{"compound": "lithium silver phosphide Li₂AgP", "space_group": "P6₃/mmc", "method": "PET-OMat-S (machine-learned potential)", "shear modulus (VRH average) [GPa]": 31.37, "Hill Young's modulus E_H [GPa]": 79.10, "elastic constant C11 [GPa]": 123.9, "elastic constant C12 [GPa]": 60.50, "elastic constant C13 [GPa]": 8.56, "elastic constant C33 [GPa]": 106.4}
{"compound": "brucite H₂MgO₂", "space_group": "P3̄m1", "method": "PBE+D3(BJ)", "shear modulus (VRH average) [GPa]": 42.08, "Hill Young's modulus E_H [GPa]": 100.8, "elastic constant C11 [GPa]": 163.8, "elastic constant C12 [GPa]": 46.05, "elastic constant C13 [GPa]": 13.93, "elastic constant C33 [GPa]": 74.66, "experimental value": "shear modulus = 35.8 GPa (Brillouin elastic constants), C11 = 156.7 GPa (brucite, trigonal, single crystal, 300 K, Brillouin scattering), C12 = 44.4 GPa (brucite (CdI2-type, trigonal), single crystal, 300 K, Brillouin spectroscopy), C13 = 12 GPa (brucite, trigonal, single crystal, 300 K, Brillouin scattering), C33 = 46.3 GPa (brucite, trigonal, single crystal, 300 K, Brillouin scattering)"}
{"compound": "Al2PSb", "space_group": "P3m1", "method": "MACE-MPA-0 (machine-learned potential)", "shear modulus (VRH average) [GPa]": 31.27, "Hill Young's modulus E_H [GPa]": 81.80, "elastic constant C11 [GPa]": 108.3, "elastic constant C12 [GPa]": 50.95, "elastic constant C13 [GPa]": 47.60, "elastic constant C33 [GPa]": 131.6}
{"compound": "GeSi₅", "space_group": "C2/m", "method": "PET-OMAD-S (machine-learned potential)", "shear modulus (VRH average) [GPa]": 48.49, "Hill Young's modulus E_H [GPa]": 122.0, "VRH Poisson's ratio": 0.258, "empirically predicted hardness H_V [GPa]": 7.323, "longitudinal wave velocity of the polycrystalline aggregate [km/s]": 7.177, "aggregate shear-wave velocity V_S [km/s]": 4.098}
{"compound": "CoCu3", "space_group": "Pm-3m", "method": "EAM (force field)", "shear modulus (VRH average) [GPa]": 55.78, "Hill Young's modulus E_H [GPa]": 146.3, "highest zone-center phonon frequency of the computed cell [cm⁻¹]": 289.3, "mixing enthalpy (reference states: Co and Cu, both in space group Fm3̄m) [meV atom⁻¹]": 22.75, "VRH Poisson's ratio": 0.312, "longitudinal wave velocity of the polycrystalline aggregate [km/s]": 4.785}
{"compound": "TiSiC₂", "space_group": "P6₃mc", "method": "MACE-MPA-0 (machine-learned potential)", "shear modulus (VRH average) [GPa]": 56.47, "Hill Young's modulus E_H [GPa]": 148.7, "elastic constant C11 [GPa]": 293.4, "elastic constant C12 [GPa]": 135.2, "elastic constant C13 [GPa]": 114.3, "elastic constant C33 [GPa]": 111.5}
{"compound": "W-Al-Bi compound WAlBi", "space_group": "I4mm", "method": "PET-MAD-S 1.6 (machine-learned potential)", "shear modulus (VRH average) [GPa]": 80.84, "Hill Young's modulus E_H [GPa]": 198.1, "elastic constant C11 [GPa]": 224.3, "elastic constant C12 [GPa]": 106.5, "elastic constant C13 [GPa]": 69.82, "elastic constant C33 [GPa]": 164.7}
{"compound": "InGa2P2As", "space_group": "Cm", "method": "SevenNet-l3i5 (machine-learned potential)", "shear modulus (VRH average) [GPa]": 35.39, "Hill Young's modulus E_H [GPa]": 88.96, "VRH Poisson's ratio": 0.257, "empirically predicted hardness H_V [GPa]": 5.344, "longitudinal wave velocity of the polycrystalline aggregate [km/s]": 4.851, "aggregate shear-wave velocity V_S [km/s]": 2.775}
{"compound": "ZnCd₅Se₃Te₃", "space_group": "Cm", "method": "SevenNet-l3i5 (machine-learned potential)", "shear modulus (VRH average) [GPa]": 12.92, "Hill Young's modulus E_H [GPa]": 34.92, "VRH Poisson's ratio": 0.351, "longitudinal wave velocity of the polycrystalline aggregate [km/s]": 3.227, "aggregate shear-wave velocity V_S [km/s]": 1.547, "elastic Debye temperature θ_D [K]": 163.2}
{"compound": "AlInN2", "space_group": "P-4m2", "method": "DFT-PBEsol", "shear modulus (VRH average) [GPa]": 78.72, "Hill Young's modulus E_H [GPa]": 204.0, "alloy formation enthalpy from the F4̄3m parent compounds InN and AlN [meV atom⁻¹]": 53.01, "VRH Poisson's ratio": 0.296, "longitudinal wave velocity of the polycrystalline aggregate [km/s]": 7.010, "aggregate shear-wave velocity V_S [km/s]": 3.776}
{"compound": "TiZr₃Hf₂C₂N₄", "space_group": "Amm2", "method": "PET-OMat-S (machine-learned potential)", "shear modulus (VRH average) [GPa]": 154.3, "Hill Young's modulus E_H [GPa]": 380.5, "highest zone-center phonon frequency of the computed cell [cm⁻¹]": 600.7, "alloy formation enthalpy from the I4mm parent compounds HfZr₂CN₂ and HfTi₂CN₂ [meV atom⁻¹]": 29.82}
{"compound": "V₂Ti₂GeSi₇", "space_group": "C2", "method": "SevenNet-0 (machine-learned potential)", "shear modulus (VRH average) [GPa]": 57.60, "Hill Young's modulus E_H [GPa]": 154.2, "VRH Poisson's ratio": 0.338}
{"compound": "Co2NiRuSi8", "space_group": "P4/mmm", "method": "PET-OMat-S (machine-learned potential)", "shear modulus (VRH average) [GPa]": 55.75, "Hill Young's modulus E_H [GPa]": 150.1, "highest zone-center phonon frequency of the computed cell [cm⁻¹]": 400.1, "alloy formation enthalpy from the Pm3̄m parent compounds Ni₃RuSi₈ and Co₃RuSi₈ [meV atom⁻¹]": -9.203, "VRH Poisson's ratio": 0.346, "longitudinal wave velocity of the polycrystalline aggregate [km/s]": 6.806}
{"compound": "Zn₈SeS₃Te₄", "space_group": "I4̄m2", "method": "Stillinger-Weber (force field)", "shear modulus (VRH average) [GPa]": 33.41, "Hill Young's modulus E_H [GPa]": 88.71, "highest zone-center phonon frequency of the computed cell [cm⁻¹]": 419.2, "alloy formation enthalpy from the P4̄m2 parent compounds Zn₂SeTe and Zn₂STe [meV atom⁻¹]": 1.546, "VRH Poisson's ratio": 0.328, "longitudinal wave velocity of the polycrystalline aggregate [km/s]": 5.051}
{"compound": "ZrHfGe₂O₈", "space_group": "I4̄m2", "method": "SevenNet-l3i5 (machine-learned potential)", "shear modulus (VRH average) [GPa]": 83.45, "Hill Young's modulus E_H [GPa]": 219.3, "elastic constant C11 [GPa]": 344.6, "elastic constant C12 [GPa]": 74.64, "elastic constant C13 [GPa]": 134.5, "elastic constant C33 [GPa]": 421.1}
{"compound": "scandium indium aluminum nitride ScInAl₄N₆", "space_group": "Cm", "method": "DFT-PBE", "shear modulus (VRH average) [GPa]": 88.38, "Hill Young's modulus E_H [GPa]": 226.2}
{"compound": "lead tin iodide PbSnI₄", "space_group": "R3̄m", "method": "PBE+D3(BJ)", "shear modulus (VRH average) [GPa]": 6.71, "Hill Young's modulus E_H [GPa]": 17.31, "elastic constant C11 [GPa]": 25.55, "elastic constant C12 [GPa]": 9.73}
{"compound": "Nb₈C₃N₃", "space_group": "C222", "method": "PET-OMAD-S (machine-learned potential)", "shear modulus (VRH average) [GPa]": 133.4, "Hill Young's modulus E_H [GPa]": 340.4, "highest zone-center phonon frequency of the computed cell [cm⁻¹]": 677.7, "alloy formation enthalpy from the I4/mmm parent compounds Nb₄N₃ and Nb₄C₃ [meV atom⁻¹]": 0.405, "VRH Poisson's ratio": 0.275, "longitudinal wave velocity of the polycrystalline aggregate [km/s]": 7.286}
{"compound": "SnSi₅C₆", "space_group": "P3m1", "method": "PET-MAD-S 1.6 (machine-learned potential)", "shear modulus (VRH average) [GPa]": 151.8, "Hill Young's modulus E_H [GPa]": 362.2, "elastic constant C11 [GPa]": 419.4, "elastic constant C12 [GPa]": 107.6, "elastic constant C13 [GPa]": 59.14, "elastic constant C33 [GPa]": 480.1}
{"compound": "alpha-MgH₂", "method": "PET-OMat-S (machine-learned potential)", "shear modulus (VRH average) [GPa]": 33.59, "Hill Young's modulus E_H [GPa]": 82.23, "elastic constant C11 [GPa]": 71.08, "elastic constant C12 [GPa]": 34.24, "elastic constant C13 [GPa]": 29.67, "elastic constant C33 [GPa]": 129.4}
{"compound": "barium strontium zirconium oxide BaSrZr₂O₆", "space_group": "Fm3̄m", "method": "MACE-MPA-0 (machine-learned potential)", "shear modulus (VRH average) [GPa]": 86.69, "Hill Young's modulus E_H [GPa]": 218.8, "elastic constant C11 [GPa]": 299.8, "elastic constant C12 [GPa]": 79.80, "elastic constant C44 [GPa]": 73.89, "highest zone-center phonon frequency of the computed cell [cm⁻¹]": 779.7}
{"compound": "In₄SbP₃", "space_group": "P4̄3m", "method": "GFN1-xTB (tight binding)", "shear modulus (VRH average) [GPa]": 15.20, "Hill Young's modulus E_H [GPa]": 42.16, "elastic constant C11 [GPa]": 78.51, "elastic constant C12 [GPa]": 54.22, "elastic constant C44 [GPa]": 17.65, "VRH Poisson's ratio": 0.387}
{"compound": "Sn2SiGe", "space_group": "Imm2", "method": "PET-OMat-S (machine-learned potential)", "shear modulus (VRH average) [GPa]": 31.49, "Hill Young's modulus E_H [GPa]": 77.93, "highest zone-center phonon frequency of the computed cell [cm⁻¹]": 339.4, "alloy formation enthalpy from the Imm2 parent compounds SnGe and SnSi [meV atom⁻¹]": 1.987, "VRH Poisson's ratio": 0.238, "empirically predicted hardness H_V [GPa]": 4.754}
{"compound": "NbTa₅C₃N₃", "space_group": "Amm2", "method": "PET-OMAD-S (machine-learned potential)", "shear modulus (VRH average) [GPa]": 156.7, "Hill Young's modulus E_H [GPa]": 396.2, "VRH Poisson's ratio": 0.264, "longitudinal wave velocity of the polycrystalline aggregate [km/s]": 6.175, "aggregate shear-wave velocity V_S [km/s]": 3.496, "elastic Debye temperature θ_D [K]": 511.2}